Pb4SSe2Te in R3m, neutral lead vacancy (next to 6 Se), supercell size: 32 atoms, reference: pure elements; r²SCAN+SOC (remark: doubtful: it includes the strain energy of another functional's geometry); formation energy E_f: 2.13 eV
GaAl3N4 in I-42m; DD-r²SCANH; computed widest DOS gap near the Fermi level E_F: 5.512 eV; computed HOMO-LUMO energy gap ΔE_HL: 5.512 eV; vs experiment: Al0.75Ga0.25N (alloy, wurtzite, P63mc): band gap = 5.25 eV (film, 300 K, deep-UV photoluminescence)